cadmium aluminum selenide (I-42m) was studied in r2SCAN+rVV10, where its calculated least direct gap equals 2.35 eV. In the lab, CdAl2Se4 (I-4) shows a band gap of 3.08 eV (13 K, optical energy gap). Within HSE06, LaCuS2 (R-3m) is found to have a calculated least direct gap of 3.62 eV. chalcopyrite cadmium silicon diarsenide (I-42d) was studied in HSE06+D3, where its calculated least direct gap equals 1.69 eV, its density equals 5.24 g/cm³ and its energy above competing phases equals -47 meV/atom. In experiments on it, the band gap is 1.55 eV and the density is 5.12 g/cm³ (chalcopyrite, X-ray density, X-ray diffraction). Within HSE06, NiPdO₄ (P2/m) is found to have a calculated least direct gap of 2.50 eV.